Computed values

Bi2Se3 in R-3c by DFT (PBEsol) → ΔH$_f$ -0.3 eV per atom [experiment: Bi2Se3 (R-3m): formation enthalpy = -139.6 kJ/mol (powder, 298 K, EMF of concentration cells)]
Cu$_4$Pd$_7$Ti in P$\bar{3}$m1, (10$\bar{1}$0)-oriented surface, slab thickness = 11.1 Å by DFT (PBEsol) (remark: doubtful: the cell's symmetry or starting geometry may have kept it from a lower structure) → density of states N(E) averaged over approximately E$_F$ ± 0.2 eV 0.551 states/eV per atom
TiCu$_2$Li$_2$S$_4$ in I$\bar{4}$2m, (001)-oriented surface, slab thickness = 22.5 Å by HISS → E$_{vac}$ − E$_{CBM}$ 1.7 eV
BiSn$_4$In$_4$Sb$_3$ in P3m1 by MACE-MPA-0 (machine-learned potential) → ΔH$_f$ 0.0 eV per atom
WVNb$_2$C$_3$ in R3m, neutral vacant Nb site (3-fold site), 28-atom host supercell by hybrid DFT (HSE06) → density of states N(E) averaged over approximately E$_F$ ± 0.4 eV 0.366 states/eV per atom
GaAl$_3$O$_4$ in C2 by AK13 → one-third of the trace of the high-frequency dielectric tensor 3.800, directionally averaged long-wavelength refractive index 1.949
Ti4GaAlN2 in P-6m2 by DFT (PBEsol) → density of states N(E) averaged over approximately E$_F$ ± 0.4 eV 0.434 states/eV per atom
VTi$_2$Ge$_2$ in P4/mbm, neutral antisite Ti on the Ge sublattice, supercell size: 30 atoms, reference: pure elements by hybrid DFT (HSE06) (remark: doubtful: it includes the strain energy of another functional's geometry) → energy of formation 3.1 eV